Computed values

| formula | space group | case | observed | method | remark | result |
|---|---|---|---|---|---|---|
| Ge2NbSi2Ti3 | Pmmm | - | - | PBEsol | - | enthalpy of formation -0.51 eV per atom |
| Ca2LiMg | Fm-3m | -1% biaxial strain parallel to (001) | - | PBE | - | density 1.480 g/cm3; avg. NN distance rNN 3.438 Å; smallest first-neighbour distance of lithium 3.438 Å; first-shell Li bond distance (max.) 3.438 Å; ε⊥ (normal to the (001) plane) 1.465 % |
| rutile SnO2 | P42/mnm | - | electron mass 0.3 m_e (density-of-states) | PBEsol | - | electron effective mass m* 0.18 m_e |
| Ag3TaSb2O9 | P-3m1 | - | - | MACE-MPA-0+D3(BJ) (machine-learned potential) | - | volume per atom 12.6 A^3/atom |
| GeHfO7Sc2 | Cm | - | - | r2SCAN | - | lattice parameter a 6.602 Å; lattice constant b 8.789 Å; lattice parameter c 5.233 Å; density 5.059 g/cm3; avg. NN distance rNN 1.876 Å; lattice angle β of the conventional cell 101.6 deg |
| Os2Si2Th | I4/mmm | uniaxially strained by +3% along [001] | - | r2SCAN | without LO-TO splitting | highest-frequency Γ mode without LO–TO splitting 392 cm⁻¹ |
| CoFeNiPt | Pmmm | - | - | PBEsol | - | first-shell Pt bond distance (max.) 2.578 Å |
| InGaAlSb3 | P3m1 | +1% uniaxial strain along [1-100] | - | MS2 | doubtful: so small a gap may close between the k-points | calculated band gap 0.04 eV |
| Sr2SiCO6 | R32 | +3% biaxial strain in the (0001) plane | - | PET-OMat-S (machine-learned potential) | - | strain-induced change in total energy 9.452 meV/atom; average of the two in-plane principal stresses (tension taken as positive) 3.176 GPa |
| BaF6Te | Fdd2 | - | a = 15.059, b = 15.206, c = 9.005 Å (diffraction, on the paper's own axes) | r2SCAN | - | lattice parameter a 15.07 Å; lattice constant b 15.21 Å; lattice parameter c 8.908 Å; density 4.932 g/cm3; avg. NN distance rNN 2.118 Å; smallest first-neighbour distance of barium 2.586 Å |
| CdHgS2 | Pmn21 | - | - | Stillinger-Weber (force field) | - | bulk modulus B0 65 GPa |
| MgGeO3 | Cm | -0.5% uniaxial strain along [100] | unstrained MgGeO3 (C2/c): volume 10.88 Å³/atom (293 K, diffraction) | rigid-ion Morse (force field) | - | volume per atom 10.9 A^3/atom |
| PdNiSi2 | Pmn21 | - | - | SevenNet-0 (machine-learned potential) | doubtful: it relaxed to a cell whose proportions differ from the given one's by over 8% | volume per atom 13.5 A^3/atom |
| In2Ga2P3As | R3m | -1.5% biaxial strain in the (0001) plane | - | PBEsol | - | strain-induced change in total energy 5.313 meV/atom; average of the two in-plane principal stresses (tension taken as positive) -2.350 GPa |
| CNNb2 | R-3m | uniaxially strained by +0.8% along [0001] | - | PBE | - | mean density of states in a window of roughly ±0.2 eV centred on EF 0.312 states/eV per atom; ⟨vF⟩ 7.211 10⁵ m/s; strain-induced change in total energy 0.904 meV/atom; uniaxial stress σ (positive in tension) 3.150 GPa |
| I6PbTi | R3 | - | - | LDA | doubtful: it includes the strain energy of another functional's geometry | enthalpy of formation -1.05 eV per atom |
| V2W2CN3 | Pmm2 | +2% biaxial strain in the (001) plane | - | PBEsol | - | lattice parameter a 2.805 Å; lattice constant b 2.876 Å; lattice parameter c 9.565 Å; density 11.27 g/cm3; avg. NN distance rNN 2.119 Å; smallest first-neighbour distance of tungsten 2.102 Å |
| MgCu2 | Fd-3m | - | - | r2SCAN | without LO-TO splitting | highest-frequency Γ mode without LO–TO splitting 307 cm⁻¹ |
| Bi2O3 | P-3m1 | - | Bi2O3 (P-421c): volume 16.88 Å³/atom (diffraction) | PBE+D4 | - | volume per atom 15.7 A^3/atom |
| Se2Zr | I41/amd | - | - | rVV10 | - | mean density of states in a window of roughly ±0.2 eV centred on EF 0.093 states/eV per atom; arithmetic mean of the Voigt and Reuss shear moduli 29.21 GPa; polycrystalline Young's modulus (Hill) 72.16 GPa; ΔE (vs. P21/c phase) 52.46 meV/atom; Poisson's ratio (Hill) 0.235; longitudinal wave velocity of the polycrystalline aggregate 4.067 km s⁻¹ |
| Ba2NbO6Zr | P4/mmm | - | - | PBE | - | enthalpy of formation -3.05 eV per atom |
| Co6MoTa | P4/mmm | +4.5% biaxial strain parallel to (001) | - | EAM (force field) | - | strain-induced change in total energy 6.472 meV/atom; average of the two in-plane principal stresses (tension taken as positive) 1.564 GPa |
| DySeTeTl | R3m | - | - | PBE | doubtful | mean density of states in a window of roughly ±0.2 eV centred on EF 1.664 states/eV per atom; spin polarization ratio near the Fermi energy -88.68 % |
| ordered As2S1.5Se1.5 | - | freestanding sheet | - | PBE+D3 | doubtful | electron affinity 4.33 eV |
| Al2AsGaInP2Sb | Pm | shear strain of +2.25% between the [001] and [010] directions | - | WC | doubtful: the gap is so narrow that the bands may be inverted | electron effective mass m* 0.12 m_e |
| TaVN2 | P-6m2 | at 12 GPa | - | r2SCAN | - | lattice parameter a 2.824 Å; lattice parameter c 5.475 Å; density 11.41 g/cm3; avg. NN distance rNN 2.104 Å; smallest first-neighbour distance of nitrogen 2.077 Å; first-shell N bond distance (max.) 2.182 Å |
| CrN3Zr2 | I4/mmm | - | - | PBE | - | direction-averaged ρλ 10.44 10⁻¹⁶ Ω m²; basal-plane ρλ 8.158 10⁻¹⁶ Ω m²; ρλ product along [001] 23.74 10⁻¹⁶ Ω m² |
| O9Pb3Ti2Zr | Cmm2 | pressure: 2.5 GPa | - | PBE | - | volume per atom 13.6 A^3/atom |
| Si2CGe | P-4m2 | - | - | PET-OMAD-S (machine-learned potential) | - | volume per atom 15.0 A^3/atom |
| CuF2 | - | sheet, +2.4% biaxial strain in its plane | - | PBE | - | ionization energy 7.51 eV |
| Sr2MnO3 | Immm | - | - | PBE | - | magnetic moment 0.58 μB per atom |
| HfZr3Si4 | Pmm2 | - | - | PBE | - | volume per atom 18.2 A^3/atom |